With MACE-MPA-0 (machine-learned potential), we obtain for MnCoSi₂ (P2₁, no. 4) an atomic volume of 11.1 Å3/atom. With MS1, we obtain for L21 NbRu₂Al an atomic volume of 14.5 Å3/atom. Measurements on NbRu2Al (Fm-3m) find a volume of 14.43 Å³/atom (diffraction). With MS-B86bl, we obtain for CdSe (Fm-3m) an atomic volume of 23.3 Å3/atom. Experimentally, CdSe (P63mc) has a volume of 28.05 Å³/atom (diffraction). Calculations on CrRu2MgZn (Pmmn) with DFT (PBEsol) yield an atomic volume of 13.8 Å3/atom. With DFT (PBEsol), we obtain for SrZrO₃ (R-3c, no. 167) an atomic volume of 13.8 Å3/atom. When SrZrO3 (Pnma) is measured, the volume is 13.79 Å³/atom (diffraction). With PET-OMAD-S (machine-learned potential), we obtain for HfZr₃Sb₂P₂ (P3m1, no. 156) ((10-10) in-plane biaxial strain of -1.5%) an atomic volume of 20.2 Å3/atom. Calculations on IrAl2 (Fm-3m) (-1% uniaxial strain along [111]) with DFT (PBEsol) yield an atomic volume of 16.7 Å3/atom. With GFN1-xTB (tight binding), we obtain for GaAlPAs (P3m1) (+3% biaxial strain in the (0001) plane) an atomic volume of 23.3 Å3/atom. Calculations on SrSb₄O₆Br₂ (I4/mmm, no. 139) ((001) in-plane biaxial strain of +1.5%) with r2SCAN+D3(BJ)-ATM yield an atomic volume of 18.1 Å3/atom. Calculations on COS (R3m, no. 160) with r2SCAN+D3(BJ) yield an atomic volume of 20.8 Å3/atom. Calculations on MnFe₈Ni₃ (Pmmm, no. 47) (at 10 gigapascals) with r2SCAN meta-GGA yield an atomic volume of 11.1 Å3/atom. With r2SCAN meta-GGA, we obtain for W2Fe6SiGe3 (I4mm) (-2.4% biaxial strain in the (001) plane) an atomic volume of 11.4 Å3/atom. With B3LYP, we obtain for CuTlS₂ (P-4m2, no. 115) an atomic volume of 23.6 Å3/atom. As measured, CuTlS2 (I-42d) has a volume of 21.87 Å³/atom (diffraction). Calculations on Ag₅GaAs (P4/mmm, no. 123) with OFR2 yield an atomic volume of 18.0 Å3/atom. With SevenNet-0 (machine-learned potential), we obtain for USb₂ (P4/nmm, no. 129) (+0.5% [100] uniaxial strain) an atomic volume of 26.9 Å3/atom. In the lab, unstrained USb2 (P4/nmm) shows a volume of 26.59 Å³/atom (diffraction). With DFT-LDA, we obtain for CoCu₃ (Pm-3m, no. 221) (magnetic configuration: parallel) an atomic volume of 10.7 Å3/atom.